At the r²SCAN+rVV10 level, CI2Se4 [Pna21] (at 6 GPa) shows a theoretical band gap of 1.2 eV.
According to r²SCAN, SnFe$_2$Sr$_3$Se$_9$ [P-3m1, no. 164] has a net magnetic moment of 0.4 μB per atom.
According to vdW-DF-C09, C$_{24}$H$_{12}$Cl$_6$ [P-1, no. 2] has a mean electron effective mass of 2.21 electron masses.
According to rVV10, AgPd$_2$Cr [P4/mmm, no. 123] has a magnetocrystalline anisotropy per volume (positive for an easy axis) of 0.184 MJ/m³, an orbital moment of the most magnetic element of 0.016 μB, a Poisson's ratio (Hill average) of 0.313, a longitudinal speed of sound in a polycrystal of 4.616 km/s, a transverse speed of sound in a polycrystal of 2.407 km/s and an elastic Debye temperature of 318.7 K.
According to r²SCAN, ZnWO4 [P2/c] (-2% biaxial strain in the (010) plane) has a volume of 11 Å³ per atom. In the lab, unstrained ZnWO4 (P2/c) shows a volume of 11.07 Å³/atom (293 K, diffraction).
According to PBEsol, Ag$_5$ZrMg$_4$ [P4/mmm, no. 123] has a density of states within about 0.2 eV of the Fermi level of 0.472 states/eV per atom, a shear modulus (Hill average) of 34.81 GPa, a Young's modulus (Hill average) of 91.20 GPa, an elastic constant C11 of 107.6 GPa, an elastic constant C12 of 63.49 GPa and an elastic constant C13 of 70.44 GPa.
At the r²SCAN level, CdZn5O6 [P3m1] (on the lattice of CuZn5O6) shows a mean distance to the nearest neighbour of 1.948 Å and a mean distance from the Cd site to its 4 nearest neighbours of 2.129 Å.
At the PBEsol level, SnFeMn [Pnma, no. 62] shows a density of states within about 0.4 eV of the Fermi level of 0.782 states/eV per atom, a spin polarisation near the Fermi level of -36.33 % and a largest spin moment on one atom of 2.747 μB.
At the PBEsol+SOC level, PdPt$_2$Ni$_2$Ru [P4/mmm, no. 123] ((001) plane strained biaxially by -2%) shows a density of states within about 0.2 eV of the Fermi level of 1.477 states/eV per atom, a largest spin moment on one atom of 0.503 μB and a largest orbital moment on one atom, in size of 0.058 μB.
At the HSE06+D3(BJ) level, C$_9$H$_5$F$_3$MoO$_3$ [P1, no. 1] (pressure: 8 GPa) (remark: doubtful) shows a hole mass (harmonic mean over directions) of 4.405 m_e.
At the r²SCAN+SOC level, Zr3Au2 [I4/mmm] shows a density of states within about 0.2 eV of the Fermi level of 1.000 states/eV per atom.
At the r²SCAN level, AgCdCO3H [P-6m2] shows a density of 5.496 g/cm³, a mean distance to the nearest neighbour of 1.622 Å, a lattice constant a of 5.161 Å, a lattice constant c of 3.685 Å and a mean distance from the Ag site to its 6 nearest neighbours of 2.498 Å.
At the HSE06 level, AgAl$_5$ [Pmma, no. 51] (remark: doubtful: differences from other cells or methods may come from unequal k-meshes, smearings or other settings) shows a density of states within about 0.4 eV of the Fermi level of 0.321 states/eV per atom.
According to r²SCAN, Ge3SiC2 [Cm] (at 5 GPa) has a lattice constant a of 11.31 Å, a lattice constant b of 3.391 Å, a lattice constant c of 4.926 Å, a density of 5.250 g/cm³, a mean distance to the nearest neighbour of 1.845 Å and a shortest distance from Si to its first shell of neighbours of 1.897 Å.
According to SOGGA, Ni$_9$FeZr$_2$ [P4/mmm, no. 123] has a net magnetic moment of 0.4 μB per atom.
According to PET-OMat-S (machine-learned potential), Sn$_2$Pt$_2$Mg$_3$ [R-3m, no. 166] (remark: without LO-TO splitting) has a highest zone-center phonon frequency of 302 cm⁻¹.